DFT results

With HSE06 hybrid DFT, we obtain for bismuth indate (BiInO$_{3}$) (R$\bar{3}$, No. 148) a calculated min. direct gap of 2.64 eV.

With HSE06 hybrid DFT, we obtain for yttrium bismuth magnesium oxide (YBiMg$_{2}$O$_{6}$) (R3, No. 146) a calculated min. direct gap of 3.52 eV.

Calculations on ottemannite Sn2S3 (Pnma) with r2SCAN+rVV10 yield a calculated min. direct gap of 0.90 eV.

Measurements on Mg0.2Zn0.8O (alloy, Fm-3m) find a smallest direct gap of 4.73 eV (film, abstract says band gap). Calculations on ordered Mg$_{0.2}$Zn$_{0.8}$O (I$\bar{4}$, No. 82) with HSE06 hybrid DFT yield a calculated min. direct gap of 2.91 eV, a ρ of 5.10 g/cc and an energy above the convex hull of competing phases of 29 meV per atom.

Calculations on lanthanum strontium aluminate (SrLaAlO$_{4}$) (I4mm, No. 107) with HSE06 hybrid DFT yield a calculated min. direct gap of 4.77 eV and a calculated energy gap including spin-orbit interaction of 4.53 eV.

With HSE06 hybrid DFT, we obtain for potassium lithium niobium oxide (KLi$_{5}$Nb$_{6}$O$_{12}$) (R$\bar{3}$m, No. 166) a calculated min. direct gap of 2.39 eV.

Calculations on HfNI (Pmmn) with HSE06 hybrid DFT yield a calculated min. direct gap of 2.60 eV.

Calculations on ordered CaTe$_{0.5}$Se$_{0.5}$ (R$\bar{3}$m, No. 166) with HSE06 hybrid DFT yield a calculated min. direct gap of 3.28 eV and a calculated energy gap including spin-orbit interaction of 2.02 eV.

With HSE06 hybrid DFT, we obtain for barium lanthanum oxide (BaLa$_{2}$O$_{4}$) (R3m, No. 160) a calculated min. direct gap of 4.41 eV, a calculated energy gap including spin-orbit interaction of 4.39 eV, a ρ of 5.57 g/cc and an energy above the convex hull of competing phases of 48 meV per atom.

Calculations on BaLi$_{2}$O$_{5}$Sc$_{2}$Sr$_{2}$Te$_{2}$ (I4/mmm, No. 139) with r2SCAN meta-GGA yield a calculated min. direct gap of 3.21 eV.

With HSE06 hybrid DFT, we obtain for yttrium tantalum oxide (Y$_{3}$TaO$_{7}$) (C222$_{1}$, No. 20) a calculated min. direct gap of 5.45 eV, a ρ of 6.37 g/cc and an energy above the convex hull of competing phases of -11 meV per atom.

Measurements on SrO (Fm-3m) find a smallest direct gap of 5.79 eV (NaCl structure, 2 K, at X). Calculations on NaCl-type strontium monoxide with HSE06 hybrid DFT yield a calculated min. direct gap of 4.88 eV.

With HSE06 hybrid DFT, we obtain for ordered CuAlTe$_{0.5}$Se$_{1.5}$ (C2, No. 5) a calculated min. direct gap of 2.12 eV, a calculated energy gap including spin-orbit interaction of 2.03 eV, a ρ of 4.86 g/cc and an energy above the convex hull of competing phases of 15 meV per atom.

With HSE06 hybrid DFT, we obtain for K12SiTe3F10 (Cmmm) a calculated min. direct gap of 3.42 eV, a calculated energy gap including spin-orbit interaction of 3.21 eV, a ρ of 2.84 g/cc and an energy above the convex hull of competing phases of 10 meV per atom.

Calculations on lithium copper sulfide (Li$_{3}$CuS$_{2}$) (P4$_{2}$/mcm, No. 132) with HSE06 hybrid DFT yield a calculated min. direct gap of 3.49 eV, a ρ of 2.54 g/cc and an energy above the convex hull of competing phases of 8 meV per atom.

Calculations on BaTi3O7 (P21/m) with HSE06 hybrid DFT yield a calculated min. direct gap of 4.41 eV and a calculated energy gap including spin-orbit interaction of 4.01 eV.

With HSE06+D3, we obtain for barium cadmium zinc telluride (BaCd$_{2}$ZnTe$_{4}$) (I$\bar{4}$, No. 82) a calculated min. direct gap of 0.43 eV, a calculated energy gap including spin-orbit interaction of 0.11 eV, a ρ of 6.21 g/cc and an energy above the convex hull of competing phases of 150 meV per atom.

With HSE06 hybrid DFT, we obtain for divanadium trisulfide (V$_{2}$S$_{3}$) (P2$_{1}$/m, No. 11) a calculated min. direct gap of 1.24 eV.

Calculations on AgAuF4 (Cmc21) with HSE06 hybrid DFT yield a calculated min. direct gap of 2.83 eV and a calculated energy gap including spin-orbit interaction of 2.75 eV.

Calculations on cobalt gallium oxide (CoGa$_{5}$O$_{9}$) (P$\bar{3}$, No. 147) with HSE06 hybrid DFT yield a calculated min. direct gap of 4.39 eV.

With r2SCAN+D4, we obtain for BiO$_{2}$SSb (P$\bar{1}$, No. 2) a calculated min. direct gap of 1.71 eV.

In experiments on Mg2V2O7 (triclinic, P-1), the density is 3.1 g/cm³. Calculations on α-Mg2V2O7 (P21/c) with HSE06 hybrid DFT yield a calculated min. direct gap of 4.91 eV, a ρ of 3.38 g/cc and an energy above the convex hull of competing phases of 11 meV per atom.

With HSE06+D3, we obtain for Cd$_{2}$FHO$_{2}$ (R$\bar{3}$m, No. 166) a calculated min. direct gap of 2.41 eV, a calculated energy gap including spin-orbit interaction of 2.39 eV, a ρ of 6.48 g/cc and an energy above the convex hull of competing phases of 88 meV per atom.

Experiment gives V2O5 (Pmmn) a smallest direct gap of 2.3 eV (powder, diffuse reflectance). Calculations on divanadium pentoxide (V$_{2}$O$_{5}$) (Ama2, No. 40) with r2SCAN meta-GGA yield a calculated min. direct gap of 1.31 eV.